| Crystal | Symmetry | System | Method | Result | lab value |
|---|---|---|---|---|---|
| hexagonal BeZrB | P-6m2, hexagonal | - | DFT (r2SCAN) | K_0 177 GPa | - |
| orthorhombic Sn3Pd5 | Cmcm, orthorhombic | - | DFT (PBE) | ΔH_f -0.52 eV per atom | - |
| monoclinic WNiCa2O6 | P21/c, monoclinic | - | r2SCAN+U | largest atomic magnetic moment 1.71 Bohr magnetons; saturation magnetization 0.00 T; energy advantage of parallel spin alignment over the best alternative arrangement -10 meV per magnetic atom | ordered moment = 1.94 μB (for Ni, at 10 K, by neutron diffraction, on a powder) |
| CoCrF6 | P21/c | start: HSE06 | G0W0 from HSE06 | G₀W₀(HSE06) fundamental gap 4.27 eV; smallest same-spin direct gap from G0W0 on top of HSE06 4.30 eV; CBM spin splitting ΔE_CBM (G₀W₀/HSE06) 0.00 eV; VBM exchange splitting ΔE_ex (G₀W₀/HSE06) 0.00 eV | - |
| cubic MnCsCl3 | Pm-3m, cubic | - | r2SCAN+U+rVV10 fit to orders | magnon bandwidth W from a fit to the energies of magnetic configurations 13 meV; paramagnetic Curie temperature θ_p by total-energy mapping of magnetic orders -153 K; magnon velocity v_m by energy-mapping analysis 5.6 km s⁻¹ | MnCsCl3 (trigonal, R-3m): Curie-Weiss temperature = -145 K |
| Cs3LiSn4 | Cmcm | - | DFT (r2SCAN) | volume per atom 41.5 Å3/atom | - |
| orthorhombic ZnO2H2 | Aea2, orthorhombic | - | r2SCAN+rVV10 | mass density 3.67 g cm⁻³; E_compound − E_competing phases 29 meV/atom; atomization energy per atom 3.69 eV per atom | ZnO2H2 (P212121): density = 3.05 g/cm³ (288 to 298 K) |
| tetragonal Mo3B2 | P4/mbm, tetragonal | - | DFT (r2SCAN) | volume per atom 11.4 Å3/atom | - |